DFT results

[PET-OMat-S (machine-learned potential)] PbFe₂HfO₆ (space group R3, #146): mean atomic volume = 12 Å3/atom
[GGA-PBEsol] beta-tin nitride (space group P6₃/m, #176) (remark: doubtful): ΔE_f = 0.2 eV per atom
[MACE-MPA-0 (machine-learned potential)] GaAlSb2 (space group P3m1): lowest zone-center optical phonon frequency (negative if imaginary) = 50.75 cm⁻¹
[rev-vdW-DF2] Cd₂PI (space group P3m1, #156), biaxial ε_∥ = -2.4%, (0001) plane: energy relative to the unstrained structure = 11.68 meV atom⁻¹, half-trace of the in-plane stress tensor (compression negative) = -2.406 GPa
[GGA-PBE] GeSi₃ (space group P3m1, #156), biaxial ε_∥ = -1.5%, (0001) plane: unit cell dimension a = 3.844 Å, unit-cell parameter c = 6.478 Å, density = 3.142 g/cm^3, ⟨d_NN⟩ = 2.369 Å, min. Ge–1NN distance = 2.383 Å, longest Ge–X distance (X = first-shell neighbor) = 2.435 Å
[HSE] tetragonal BaCu₂S₂, +2% uniaxial deformation along [100]: theoretical band gap E_g = 1.2 eV; vs measured: unstrained BaCu2S2 (α, Pnma): band gap = 2.3 eV
[GGA-PBE] V2Zn9Al3 (space group P-3m1): theoretical gap between occupied and unoccupied bands at the sampled k-points (may overestimate the band gap, reported as 0 below 0.1 eV) = 0.00 eV
[SevenNet-0 (machine-learned potential)] CsLuC2O6 (space group C2/c), at 5 GPa: mean atomic volume = 13 Å3/atom
[GGA-PBE] HfVO₄ (space group P4̄m2, #115) (remark: without LO-TO splitting): highest optical phonon frequency at Γ = 683 cm⁻¹
[GGA-PBEsol] Fe₅Ni₃ (space group C222, #21), biaxial ε_∥ = +2%, (001) plane: unit cell dimension a = 5.027 Å, b-axis lattice constant = 7.319 Å, unit-cell parameter c = 4.874 Å, density = 8.431 g/cm^3, ⟨d_NN⟩ = 2.421 Å, min. Ni–1NN distance = 2.405 Å
[GGA-PBE] Ni₂GeSi (space group Pmn2₁, #31), ε = -3.6% along [100], all other strain components zero: ⟨d_NN⟩ = 2.305 Å, min. Ni–1NN distance = 2.262 Å, longest Ni–X distance (X = first-shell neighbor) = 2.894 Å
[GGA-PBE] CaSbI (space group Fmmm, #69): density of states N(E) averaged over approximately E_F ± 0.2 eV = 0.491 states/eV per atom
[PET-OMat-S (machine-learned potential)] Mg₃NCl₃ (space group Pm3̄m, #221): ΔE_f = -1.3 eV per atom
[r²SCAN] Sn4S3Se5 (space group P3m1) (remark: doubtful: it includes the strain energy of another functional's geometry): ΔE_f = -0.1 eV per atom
[r²SCAN] MgZnO2 (space group Pmmn), +3.6% uniaxial strain along [001]: unit cell dimension a = 2.993 Å, b-axis lattice constant = 4.170 Å, unit-cell parameter c = 12.42 Å, density = 5.215 g/cm^3, ⟨d_NN⟩ = 2.085 Å, min. O–1NN distance = 2.085 Å
[PET-MAD-S 1.6 (machine-learned potential)] CdMg₂SeTe₂ (space group P3m1, #156): elastic tensor component C44 = 12.94 GPa, ν_H = 0.338, v_L (polycrystal) = 3.717 km/s, shear sound speed (polycrystalline) = 1.840 km/s, Debye temperature Θ_D from the average sound velocity = 194.4 K
[GGA-PBE] B4 magnesium oxide: lowest zone-center optical phonon frequency (negative if imaginary) = 187.1 cm⁻¹, direction-averaged optical dielectric constant = 2.982; vs measured: MgO (rocksalt, Fm-3m): electronic permittivity = 2.95 (single crystal, 295 K, infrared reflectance)
[PBE+U] MnCoTiO₄ (space group Cmcm, #63): mean atomic volume = 12 Å3/atom
[GGA-PBE] In3Ga2N5 (space group R-3m): theoretical band gap E_g = 0.2 eV
[r²SCAN] PbS2 (space group I4/mcm), +0.5% biaxial strain in the (100) plane: unit-cell parameter c = 7.590 Å, density = 6.283 g/cm^3, ⟨d_NN⟩ = 2.411 Å, min. S–1NN distance = 2.071 Å, longest S–X distance (X = first-shell neighbor) = 2.071 Å, (100) out-of-plane strain = -0.604 %
[rev-vdW-DF2] MoSeTe (space group Pm, #6), (001)-plane biaxial strain: +1.6%, cell clamped out of plane: direction-averaged hole mass m_h (harmonic mean) = 1.381 m0, energy relative to the unstrained structure = 6.162 meV atom⁻¹, half-trace of the in-plane stress tensor (compression negative) = 2.732 GPa
[MACE-MPA-0 (machine-learned potential)] Pt2Ni2GeSi (space group P-6m2): lowest zone-center optical phonon frequency (negative if imaginary) = -115.1 cm⁻¹
[GGA-PBE] K2TiO3 (space group Immm) (remark: doubtful: it includes the strain energy of another functional's geometry): ΔE_f = -2.0 eV per atom; vs measured: K2TiO3 (Cmcm): formation enthalpy = -1610 kJ/mol
[PET-MAD-S 1.6 (machine-learned potential)] HfTiW2Mo2 (space group Imm2) (remark: without LO-TO splitting): highest optical phonon frequency at Γ = 326 cm⁻¹